AM05 run on Ga2W3Hf3 (R32) finished: DOS within ~0.2 eV of EF = 1.048 states/eV per atom
DFT (PBEsol) run on ErZrC2 (R-3m) finished: net magnetic moment μ = 0.7 Bohr magnetons per atom
GW (G0W0@PBE) run on Si3Ge5 (Cm) finished: calculated Eg = 0.7 eV
DFT-LDA run on SrKCO3F (P-6m2), +4.5% uniaxial strain along [0001], other dimensions held (remark: doubtful) finished: orientationally averaged effective hole mass (harmonic average) = 1.605 m0
DFT (PBE) run on Ge3Sn (P-4m2), +1.2% uniaxial strain along [110] finished: DOS within ~0.2 eV of EF = 0.067 states/eV per atom, strain energy Es = 0.753 meV atom⁻¹, uniaxial stress (tension positive) = 0.794 GPa
PET-OMat-S (machine-learned potential) run on ordered Sn0.125Si0.875 (P-43m) finished: arithmetic mean of the Voigt and Reuss shear moduli = 50.80 GPa, aggregate Young's modulus Y (VRH) = 125.3 GPa, elastic constant C11 = 128.8 GPa, elastic constant C12 = 53.11 GPa, elastic constant C44 = 61.89 GPa, Hill-averaged Poisson ratio = 0.233
DFT-LDA run on CoMn4Li7O12 (C2) (remark: not the ground state; doubtful: it includes the strain energy of another functional's geometry) finished: heat of formation = -2.0 eV per atom
DFT (PBEsol) run on WGe2O6 (C222) (remark: doubtful: it includes the strain energy of another functional's geometry) finished: heat of formation = -1.5 eV per atom
PBE+D3(BJ) run on MgGeO2 (P4mm) (remark: without LO-TO splitting) finished: highest optical phonon frequency at Γ = 647 cm^-1
DFT (PBEsol) run on MnTi2O4 (Fd-3m), +1% uniaxial strain along [110] finished: calculated density = 4.693 g/cm³, ⟨dNN⟩ = 1.994 Å, min. Mn–1NN distance = 1.976 Å, maximum first-shell bond length around manganese = 1.977 Å, avg. transverse strain εT = -0.377 % [lab value: unstrained MnTi2O4 (spinel, Fd-3m): density 4.48 g/cm³ (X-ray density)]
DFT (PBEsol) run on AlInCu2O4 (P-3m1), +0.8% biaxial strain in the (0001) plane finished: average volume per atom = 12 Å³ per atom
DFT (PBEsol) run on ordered Mg0.4Zn0.6O (Cm) finished: heat of formation = -2.0 eV per atom
DFT-LDA run on BaSr2Sn3O6 (C2), on the lattice of BaSr2Co3O6 (remark: doubtful: the gap is so narrow that the bands may be crossed or inverted) finished: calculated lowest direct bandgap = 0.017 eV
DFT (PBEsol) run on Zr3Sr2BaO9 (P4/mmm) (remark: doubtful) finished: orientationally averaged effective hole mass (harmonic average) = 1.290 m0
PET-OMat-S (machine-learned potential) run on C (carbon) (P43212) finished: arithmetic mean of the Voigt and Reuss shear moduli = 511.1 GPa, aggregate Young's modulus Y (VRH) = 1076 GPa, energy relative to the R-3 phase = 74.15 meV atom⁻¹, Hill-averaged Poisson ratio = 0.053, calculated Vickers hardness (empirical relation) = 77.18 GPa, longitudinal sound speed in the polycrystalline material = 17.54 km/s [lab value: C (Fd-3m): shear modulus 535.1 GPa (single crystal, 0 K); C (diamond, Fd-3m): Young's modulus 1200 GPa (298 K), Poisson's ratio 0.07 (indenter), Knoop hardness 96 GPa (single crystal, maximum over indenter orientations and crystal faces), longitudinal speed of sound 18500 m/s, or 18.5 km/s]
DFT-LDA run on Cu3TaSe2S2 (Cmm2) finished: average volume per atom = 20 Å³ per atom
PBEsol+D3(BJ) run on ZnCd3S3Se (Pm) finished: calculated Eg = 1.0 eV
MACE-MPA-0+D3(BJ) (machine-learned potential) run on ZnSiN2 (zinc silicon nitride) (R3m) finished: elastic constant C44 = 68.68 GPa
r2SCAN meta-GGA run on Ge3Si7 (R3m) finished: conduction-band effective mass = 0.26 m0
DFT (PBE) run on HfGeSi2O8 (I-4m2), on the lattice of HfSnSi2O8 finished: conduction-band effective mass = 0.33 m0
DFT-LDA run on ZrAu2CaSe4 (I-4m2) (remark: doubtful: it includes the strain energy of another functional's geometry) finished: heat of formation = -0.7 eV per atom
DFT (PBE) run on ordered InAs0.5Sb0.5 (Pmn21) finished: average volume per atom = 33 Å³ per atom
LAK run on TeSe3 (Fmmm) (remark: doubtful: it includes the strain energy of another functional's geometry) finished: heat of formation = 0.4 eV per atom
MACE-MPA-0 (machine-learned potential) run on NbRuSr2O6 (P4/mmm) finished: frequency of the lowest Γ-point optical mode (negative values denote imaginary frequencies) = 60.60 cm^-1
DFT (PBE) run on ordered Ga0.625Al0.375N (Cm), -1.2% biaxial strain in the (001) plane finished: maximum first-shell bond length around nitrogen = 1.980 Å, ε⊥ (normal to the (001) plane) = 0.557 %
DFT (PBE) run on Bi2Mg2Ca (P-3m1) finished: average volume per atom = 31 Å³ per atom [lab value: volume 29.57 Å³/atom (173 K, diffraction)]
DFT (PBE) run on NbTaO5 (Pm), +1.2% biaxial strain in the (010) plane (remark: doubtful) finished: orientationally averaged effective hole mass (harmonic average) = 2.238 m0
DFT (PBE) run on Sn2GeC (P-4m2), +2% biaxial strain in the (001) plane finished: average band velocity magnitude at EF = 3.493 10⁵ m/s, strain energy Es = 5.084 meV atom⁻¹, average in-plane stress (tensile positive) = 2.026 GPa
HSE06@PBE run on PtS2, sheet finished: ionization energy = 7.0 eV
DFT (PBE) run on MnCrO4 (Cmmm), +2.4% uniaxial strain along [001] finished: a-axis length = 6.241 Å, lattice parameter b = 6.243 Å, c = 2.959 Å, calculated density = 4.923 g/cm³, ⟨dNN⟩ = 1.907 Å, min. O–1NN distance = 1.906 Å
EAM (force field) run on TiCo (Pm-3m) finished: bulk modulus B0 = 129 GPa [lab value: bulk modulus 154 GPa]
DFT (PBE) run on CdTe (cadmium telluride) (P6422), -2% uniaxial strain along [0001] finished: calculated Eg = 0.0 eV [lab value: unstrained CdTe (F-43m): band gap 1.5 eV (bulk)]